First-principles data

crystal, symmetry, case, functional, remark, result, experiment
O₆Si₂Sn, C2, -0.8% biaxial strain in the (001) plane, rigid-ion Morse (force field), -, strain energy 0.366 meV per atom; mean in-plane stress (negative in compression) -0.475 GPa, -
MoS₆TaW, P3m1, +1.5% biaxial strain in the (0001) plane, r²SCAN+D3(BJ), -, calculated energy band gap 0.00 eV, -
CaCl₄Mg, C2/m, C2/m order with 50% unlike pairs, r²SCAN+rVV10, -, harmonic mean of the directional hole effective masses 1.359 m0; energy difference ΔE with respect to the P3̄m1 ordered configuration -10.58 meV per atom, -
B₇ReY₃, Cmcm, -2.4% biaxial strain in the (001) plane, DFT (PBEsol), -, cell volume per atom 11.2 Å³/atom, unstrained B7ReY3 (Cmcm): volume = 11.86 Å³/atom (diffraction)
B₂FeNi, Amm2, "+2% uniaxial strain along [010], other dimensions held", DFT (PBEsol), -, average nearest-neighbor distance 1.950 Å; minimum first-shell distance around Ni 2.070 Å; maximum first-shell Ni–neighbour separation r_max 2.151 Å, -
FeSi-type cobalt monogermanide, -, -, PET-OMAD-S (machine-learned potential), -, polycrystalline longitudinal elastic wave velocity v_l 5.559 km s⁻¹; aggregate shear-wave velocity V_S 2.999 km s⁻¹; Debye temperature Θ_D from the average sound velocity 436.7 K, "Debye temperature = 403 K (calorimetric, T^3 term of the low-temperature heat capacity)"
GeS₂Sn, Pmc2₁, -, SCAN, -, conduction-band effective mass 0.33 m0, -
ZrTi3Si2Ge2, Pm, at 8 GPa, DFT-LDA, -, density of electronic states g(E) within roughly 0.2 eV on either side of the Fermi level 0.388 states/eV per atom, -
MoSe₈W₃, Pmm2, +1.5% uniaxial strain along [010], HSE06@PBE, -, calculated energy band gap 1.32 eV, -
CoNi₃Si₈, Pmmm, -1% biaxial strain in the (001) plane, vdW-DF2, -, density of electronic states g(E) within roughly 0.4 eV on either side of the Fermi level 0.206 states/eV per atom, -
1T-tin(IV) selenide, -, -, PBE+D3(BJ), -, Voigt–Reuss–Hill shear modulus 19.59 GPa; aggregate Young's modulus Y (VRH) 49.38 GPa; elastic constant C11 102.8 GPa; elastic constant C12 28.37 GPa; elastic constant C13 17.96 GPa, -
Pb2SeTe, R-3m, on the lattice of Hg2SeTe, DFT (PBE), doubtful, density of electronic states g(E) within roughly 0.2 eV on either side of the Fermi level 0.010 states/eV per atom, -